First-principles data

alpha-cristobalite-like CO₂ (P4₁2₁2) by PBEsol => static permittivity 7; vs measured: CO2 (Pa-3): static permittivity = 2.12 (polycrystal, 96% dense, time-domain reflectometry)
GeO₄Si (P-42₁m), -1.6% (100) biaxial strain by PBEsol => static permittivity 12
AlGaN₂ (aluminum gallium nitride) (P3m1) by PBEsol => static permittivity 9
Sr2LaTaO6 (R-3) by PBEsol => static permittivity 42; vs measured: Sr(La0.5Ta0.5)O3 (alloy, P21/c): static permittivity = 27.1 (ceramic, at 8.4 GHz)
SrAl₂S₄ (strontium aluminum sulfide) (I422) by PBEsol => static permittivity 9
Li2CN2 (I4/mmm), +0.5% biaxial strain in the (001) plane by LDA => static permittivity 5
Rb2SCl4Br2 (I4/mmm) by PBEsol => static permittivity 9
Na₂ThP₂ (sodium thorium phosphide) (P-3m1) by PBEsol => static permittivity 21
zinc-blende BeO by PBEsol => static permittivity 7; vs measured: BeO (P63mc): static permittivity = 6.8 (ceramic)
BiO₆PPb (P312) by PBEsol (remark: doubtful) => static permittivity 23
scheelite-type KTcO4 (I41/a), -0.8% biaxial strain in the (001) plane by PBEsol => static permittivity 6
zinc-blende GaN (F-43m), -1.6% axial strain in the [110] direction by PBEsol => static permittivity 10; vs measured: unstrained GaN (zincblende, F-43m): static permittivity = 9.3
BiGaO₆Se (P312) by PBEsol => static permittivity 26
RbScTe₂ (rubidium scandium telluride) (P6₃/mmc) by PBEsol (remark: doubtful) => static permittivity 16
C₄H₅N₃Se₅ (P-1) by r2SCAN+D3(BJ) => static permittivity 7
cubic BaZrO3 (Pm-3m), -2% biaxial strain in the (110) plane by r2SCAN (remark: doubtful: two programs disagree under PBEsol) => static permittivity 51; vs measured: unstrained BaZrO3 (perovskite, Pm-3m): static permittivity = 43 (298 K)
InYAl₂N₄ (indium yttrium aluminum nitride) (P3m1) by PBEsol => static permittivity 12
CdGeNa₂O₄ (I-4) by PBEsol => static permittivity 7
indium beta-alumina (Al₁₁InO₁₇), -1% (10-10) biaxial strain by PBEsol => static permittivity 14
PbWO4 (I41/amd) by PBEsol => static permittivity 20; vs measured: PbWO4 (I41/a): static permittivity = 21.4 (ceramic, microwave frequency)
H₆NaO₆P (P2₁2₁2₁) by r2SCAN => static permittivity 5
InF₃ (indium fluoride) (R-3c), fixed IrF₃ cell by PBEsol => static permittivity 10
GaScO₃ (gallium scandium oxide) (R3m), fixed GaAlO₃ cell by PBEsol => static permittivity 14
Li₆WO₆ (lithium tungsten oxide) (R-3) by PBEsol => static permittivity 16
K₃AlF₆ (potassium aluminum fluoride) (R-3) by SOGGA => static permittivity 7
LiIO3 (P63), +2% uniaxial strain along [0001], other dimensions held by PBEsol => static permittivity 9; vs measured: unstrained LiIO3 (P63): static permittivity = 6.6 (for longitudinal-wave transducer element)
O3-NaCoO2 (R-3m) by PBEsol (remark: doubtful) => static permittivity 11
Mg3SeTe2 (I-4m2) by PBEsol => static permittivity 8
intermetallic MgNbRuAl (F-43m) by N12 (remark: doubtful) => static permittivity 62
BGaN₂ (R3m) by PBEsol => static permittivity 11
chalcopyrite MgSiN2 (I-42d), -2.4% biaxial strain in the (001) plane by PBEsol => static permittivity 8; vs measured: unstrained MgSiN2 (Pna21): static permittivity = 9.5 (powder)
cubic F₃KZn by PBEsol => static permittivity 10; vs measured: static permittivity = 8.6 (single crystal, infrared reflectivity at room temperature)